Simulation summary

Task: estimate the r²SCAN+rVV10 result for BiCuOTe (P4/nmm, tetragonal).
Answer: shear modulus 27 GPa and Young's modulus 73 GPa

Task: estimate the r²SCAN+rVV10 result for SrBi₂O₄(100) grown on GdAlO₃(001).
Answer: work of separation 0.591 J/m², shortest distance across 2.34 Å and interface dipole -1.25 eV

Task: estimate the r²SCAN+rVV10 with HSE06 band edges result for a Na₂Se(110)/ScNbO₄(010) stack.
Answer: valence offset (film less substrate) 2.11 eV and conduction offset (film less substrate) -0.0780 eV

Q: What does r²SCAN+rVV10 with HSE06 band edges give for a SrAs(101̄0)/BaSnO₃(100) stack?
A: The valence offset (film less substrate) is 2.65 eV and the conduction offset (film less substrate) is 0.637 eV.

Q: What does r2SCAN give for HfRe on amorphous ZrO2 (remark: a learned potential made the glass)?
A: The work function of the parted electrode is 3.62 eV and the unrelaxed work of separation is 4.24 J/m².

Task: estimate the r²SCAN+rVV10 result for TiAlN₂(001) [rock salt (100)] grown on B₁₃C₂(011̄5).
Answer: work of separation 3.11 J/m², shortest distance across 1.68 Å and contact potential -3.74 eV

Q: What does r²SCAN+rVV10 with HSE06 band edges give for a Si₂CN₄(100)/MnF₂(110) stack?
A: The valence offset (film less substrate) is -1.04 eV and the conduction offset (film less substrate) is -0.0842 eV.

Q: What does r²SCAN+rVV10 give for P63/mmc Nb4AlC3(0001) on Fm-3m SrCl2(111) (remark: this method failed a lab check: work of separation)?
A: The work of separation is 0.961 J/m².

Task: estimate the HSE06 result for GeLiSe₂ (P1̄, triclinic).
Answer: theoretical least direct gap 2.12 eV and theoretical band gap with spin-orbit coupling 2.05 eV
In the lab, it shows a band gap of 2.08 eV (UV-visible-NIR diffuse reflectance).

Task: estimate the r²SCAN+rVV10 result for Nb₅Se₄(110) grown on Ru(101̄0).
Answer: work of separation 2.76 J/m², shortest distance across 2.43 Å and contact potential -1.00 eV

Q: What does r²SCAN+rVV10 with HSE06 band edges give for a WSi₂N₄/HfS₂ heterobilayer?
A: The electron barrier from the lower sheet into the upper is 1.95 eV.

Q: What does r²SCAN+rVV10 with HSE06 band edges give for the Nb(110)/TeO₂(101) interface, fit 2 (remark: this method failed a lab check: a barrier's change between two metals on one substrate)?
A: The electron barrier is 1.64 eV and the hole barrier is 2.49 eV.

Task: estimate the r²SCAN+rVV10 with HSE06 band edges result for a SnO₂(100)/Ca₃SiO(100) stack, fit 4.
Answer: valence offset (film less substrate) -3.15 eV and conduction offset (film less substrate) -0.855 eV

Q: What does r²SCAN+rVV10 with HSE06 band edges give for the Pt₂Si(112)/K₂O(110) interface, fit 3 (remark: this method failed a lab check: a barrier's change between two metals on one substrate)?
A: The electron barrier is 0.986 eV and the hole barrier is 2.23 eV.

Task: estimate the r²SCAN+rVV10 result for Cm InGa3N4(010) [wurtzite (11-20)] on Fd-3m Si(110), fit 2.
Answer: work of separation 2.49 J/m², shortest distance across 1.76 Å and interface dipole -0.899 eV

Task: estimate the r²SCAN+rVV10 result for NiBr₂(0001) grown on MoSe₂(0001).
Answer: work of separation 0.248 J/m², shortest distance across 3.62 Å and interface dipole 0.0289 eV

Task: estimate the r²SCAN+rVV10 result for I-42d ZnSiAs2(110) on Ia-3 Gd2O3(110).
Answer: work of separation 1.58 J/m², shortest distance across 1.67 Å and interface dipole 2.91 eV

Q: What does r²SCAN+rVV10 with HSE06 band edges give for ML SnS₂ on a MoSi₂(110) electrode (remark: the sheet didn't stay whole; this method failed a lab check: a barrier's change between two contacts, against spectra)?
A: The electron barrier is 0.221 eV and the hole barrier is 2.24 eV.

Task: estimate the r²SCAN+rVV10 result for Ba₂BiSbO₆(112̄0) grown on BaZrO₃(110).
Answer: work of separation 2.50 J/m², shortest distance across 2.04 Å and interface dipole 0.159 eV

Task: estimate the r²SCAN+rVV10 result for Fm-3m Au(110) on P-3m1 BaMg2P2(10-11), fit 3 (remark: this method failed a lab check: work of separation).
Answer: work of separation 1.68 J/m²

Task: estimate the r²SCAN+rVV10 result for MnGa(001) grown on Cr₅B₃(101).
Answer: work of separation 5.29 J/m² and shortest distance across 2.16 Å

Q: What does r²SCAN+rVV10 give for CaI₂(0001) grown on KNdTe₂(0001)?
A: The work of separation is 0.180 J/m², the shortest distance across is 3.73 Å and the interface dipole is 0.521 eV.

Q: What does r²SCAN+rVV10 give for Pd(111) deposited on spinel-type MgAl₂O₄(001)?
A: The spacing is 2.41 Å.

Task: estimate the r²SCAN+rVV10 result for P4/nmm BiOI(001) on I-4 Cu2ZnSnS4(001), fit 2.
Answer: work of separation 0.376 J/m², shortest distance across 3.07 Å and interface dipole -0.835 eV

Q: What does r²SCAN+rVV10 give for Ru(0001) grown on InPS₄(100)?
A: The shortest distance across is 2.20 Å and the interface dipole is -0.337 eV.

Task: estimate the r²SCAN+rVV10 result for Fm-3m Ag(110) on C2/m MgMoO4(110) (remark: this method failed a lab check: work of separation).
Answer: work of separation 0.520 J/m²

Q: What does r²SCAN+rVV10 give for PbSe(100) grown on RbF(100)?
A: The work of separation is 0.276 J/m², the shortest distance across is 2.49 Å and the interface dipole is 1.37 eV.

Task: estimate the r²SCAN+rVV10 with HSE06 band edges result for a TiS₂(0001)/Bi₂Te₃(0001) stack.
Answer: valence offset (film less substrate) -0.00266 eV and conduction offset (film less substrate) 0.350 eV

Task: estimate the r²SCAN+rVV10 result for SrO(100) grown on GeS(001).
Answer: work of separation 0.272 J/m², shortest distance across 2.93 Å and interface dipole -0.798 eV

Task: estimate the HSE06 with r²SCAN's spin-orbit shift result for Cu2WS4 on BiClTe.
Answer: theoretical lower sheet's gap 1.54 eV and theoretical upper sheet's gap 2.48 eV

Q: What does r²SCAN+rVV10 give for P6/mmm NbB2(0001) on P6/mmm TaB2(0001), fit 3?
A: The work of separation is 6.52 J/m², the shortest distance across is 2.41 Å and the contact potential is 1.53 eV.

Task: estimate the r²SCAN+rVV10 result for Ru(101̄0) grown on CrSi₂(101̄0).
Answer: shortest distance across 2.26 Å